Calculated properties

| formula | space group | system | theory | remark | result | measured |
|---|---|---|---|---|---|---|
| Cd3Zn4Te7 | R3m | - | HSEsol+SOC | - | calculated smallest direct gap 1.373 eV | - |
| InGaAl2N4 | I-42m | +2.4% biaxial strain in the (001) plane, other dimensions held | DFT-HSE06 | - | calculated smallest direct gap 2.849 eV | - |
| ordered AlP₀.₈As₀.₂ | I4̄ | - | PBEsol+SOC | - | calculated smallest direct gap 1.827 eV | - |
| Cs₆SSeTe₂ | P3 | at the lattice parameters of Fr₆Te₂SeS | DFT-HSE06 | - | calculated smallest direct gap 2.729 eV | - |
| AlGaIn₂P₄ | Cm | -2.4% (100) biaxial strain | M06 | - | calculated smallest direct gap 2.318 eV | - |
| InGa3AsP3 | R3m | - | HSE12 | - | calculated smallest direct gap 1.915 eV | - |
| Ga₂Te₃ | I4₁md | at the lattice parameters of In₂Te₃ | Hartree-Fock | - | calculated smallest direct gap 7.050 eV | - |
| AuGe₂Li | P6̄m2 | - | DFT-HSE06 | - | calculated smallest direct gap 0.870 eV | - |
| O₅Ta₂ | Cmmm | P = 1.5 GPa | DFT-HSE06 | - | calculated smallest direct gap 4.163 eV | O5Ta2 (Amm2) at ambient pressure: band gap 4.0 eV (powder, diffuse reflectance) |
| Al₄C₄Si | P6₃mc | (0001)-plane biaxial strain: +1.5%, cell clamped out of plane | TASK | - | calculated smallest direct gap 2.476 eV | unstrained Al4C4Si (hexagonal wurtzite-type Al4C4Si, P63mc): smallest direct gap 3.2 eV (phase modulated spectroscopic ellipsometry) |
| Cu₂GaInSe₄ | I4̄ | - | MS-B86bl | doubtful: the gap is so narrow that the bands may be crossed or inverted | calculated smallest direct gap 0.143 eV | - |
| Cd5S2Te3 | Imm2 | - | N12 | - | calculated smallest direct gap 0.432 eV | - |
| O₂Ti-II | Pbcn | -1.5% (001) biaxial strain | TPSS | - | calculated smallest direct gap 2.885 eV | unstrained O2Ti (anatase, I41/amd): smallest direct gap 3.5 eV |
| Ga₂GeN₄Zn | Pmm2 | at the lattice parameters of ZnGa₂SnN₄ | DFT-HSE06 | - | calculated smallest direct gap 1.424 eV | unstrained Ga2GeN4Zn (alloy, P63mc): band gap 3.02 eV |
| CdMgO₄Zn₂ | Cmmm | applied [010]–[001] shear of +1.5% | N12 | - | calculated smallest direct gap 1.302 eV | - |
| Ba2TlTaO6 | Fm-3m | +1.6% uniaxial strain along [001], other dimensions held | r²SCANh | - | calculated smallest direct gap 3.824 eV; strain energy 2.321 meV atom⁻¹; uniaxial stress σ (positive in tension) 3.552 GPa | - |
| CaCu₂GeS₂Te₂ | Fmm2 | - | optB88-vdW | - | calculated smallest direct gap 1.018 eV | - |
| F₆HgMgNa₂ | R3 | uniaxial strain ∥ [11̄00]: -1% | DFT-r2SCAN | - | calculated smallest direct gap 3.690 eV | - |
| Al₂InO₆Sc | P3̄m1 | - | DFT-r2SCAN | - | calculated smallest direct gap 3.828 eV | - |
| CdMg₅S₅Se | P3m1 | - | DFT-HSE06 | - | calculated smallest direct gap 3.283 eV; direction-averaged hole mass mh (harmonic mean) 0.702 mₑ | - |
| Br₂ClY | P1 | - | PBE0 | - | calculated smallest direct gap 6.110 eV | - |
| GaN₄Sc₂Y | Cmmm | -2.4% (001) biaxial strain | mTASK | - | calculated smallest direct gap 1.324 eV | - |
| Be₂GeP₄Si | I4̄ | - | DFT-HSE06 | - | calculated smallest direct gap 1.909 eV; direction-averaged hole mass mh (harmonic mean) 0.289 mₑ | - |
| AsO₃Y | R3m | - | DFT-HSE06 | - | calculated smallest direct gap 5.717 eV | - |